Simulation summary

Crystal & Symmetry & Case & Functional & Volume [Å³/atom] & experiment \\
\hline
orthorhombic magnesium silicon nitride & Pna2$_1$ & - & PET-OMAD-S (machine-learned potential) & 10.7 & - \\
IrPt & R-3m & - & r2SCAN meta-GGA & 14.8 & - \\
GeSi$_2$Sn & Cm & under uniaxial strain of -1% in the [010] direction & r2SCAN meta-GGA & 24.9 & - \\
RhAg2 & I4/mmm & - & vdW-DF2 & 18.3 & - \\
CSiTi$_2$ MAX phase & - & - & PET-OMAD-S (machine-learned potential) & 12.6 & - \\
BrHHfTe & Cm & - & HSE06+D3 & 20.7 & - \\
Au$_5$In & R32 & - & HSE06 hybrid DFT & 18.1 & - \\
Sr2Pt2Si3Ge3 & C2 & - & AM05 & 19.2 & - \\
SSeTeZn$_3$ & Cm & - & DFT-LDA & 22.4 & - \\
Be2Zr & P6/mmm & - & DFT-LDA & 13.0 & - \\
Heusler Pd$_2$ScSn & - & - & rev-vdW-DF2 & 17.9 & volume = 17.19 Å³/atom (diffraction) \\
BiLaNa$_2$S$_3$Te & Pm & - & optB88-vdW & 27.3 & - \\
GaGeNaO$_4$ & I-4 & - & DFT (PBEsol) & 14.4 & - \\
Ba2IrO4 & I4/mmm & +1% biaxial strain in the (110) plane & HSE06 hybrid DFT & 15.3 & - \\
tetragonal Ni$_3$Ta & - & ε$_{biax}$ = -3.6% in the (001) plane & HSE06 hybrid DFT & 11.5 & unstrained Ni3Ta (I4/mmm): volume = 12.26 Å³/atom (diffraction) \\
I$_6$SnZr & R-3 & - & DFT (PBEsol) & 38.6 & - \\